tetragonal PtTl$_2$IBr$_5$ in I4mm was studied in PBEsol (remark: without LO-TO splitting), where its ω$_{max}$(Γ) equals 237 cm⁻¹. Within r²SCAN+D3(BJ), rhombohedral ZrTe$_2$ (zirconium(IV) telluride) in R-3m (+1% biaxial strain in the (0001) plane) (remark: without LO-TO splitting) is found to have an ω$_{max}$(Γ) of 211 cm⁻¹. tetragonal Mg$_2$NaRbAs$_2$ in P4mm was studied in HSE06 (remark: without LO-TO splitting), where its ω$_{max}$(Γ) equals 305 cm⁻¹. Within r2SCAN, hexagonal Al$_3$Cu$_2$Sc in P6/mmm (remark: without LO-TO splitting) is found to have an ω$_{max}$(Γ) of 520 cm⁻¹. monoclinic HgAg$_2$GeSe$_3$Te in Cm (at 4 GPa) was studied in PET-OMAD-S+D3(BJ) (machine-learned potential) (remark: without LO-TO splitting), where its ω$_{max}$(Γ) equals 307 cm⁻¹. orthorhombic ZnPbS$_2$ in Pmn2$_1$ was studied in LDA (remark: without LO-TO splitting), where its ω$_{max}$(Γ) equals 361 cm⁻¹. Within HSE12, CrCu2Pd in P4/mmm (on the lattice of CrPt2Pd) (remark: without LO-TO splitting) is found to have an ω$_{max}$(Γ) of 206 cm⁻¹. CO2 in Pnma (at 3 GPa) was studied in r²SCAN+D3(BJ) (remark: without LO-TO splitting), where its ω$_{max}$(Γ) equals 2433 cm⁻¹. Experiment gives CO2 (alpha-CO2 (cubic), Pa-3) a highest zone-centre phonon of 2344 cm⁻¹ (film, 65 K, infrared transmission spectroscopy). hexagonal PbSn$_2$Si in P-6m2 was studied in LDA (remark: without LO-TO splitting), where its ω$_{max}$(Γ) equals 419 cm⁻¹. Within HSE06, TiAl3-type Pt$_3$V (+3% biaxial strain in the (100) plane) (remark: without LO-TO splitting) is found to have an ω$_{max}$(Γ) of 201 cm⁻¹. trigonal Cd$_2$Hg$_2$S$_3$Se in P3m1 was studied in PBEsol (remark: without LO-TO splitting), where its ω$_{max}$(Γ) equals 284 cm⁻¹. monoclinic TaGaSrS$_5$ in C2/c was studied in PBEsol (remark: without LO-TO splitting), where its ω$_{max}$(Γ) equals 466 cm⁻¹.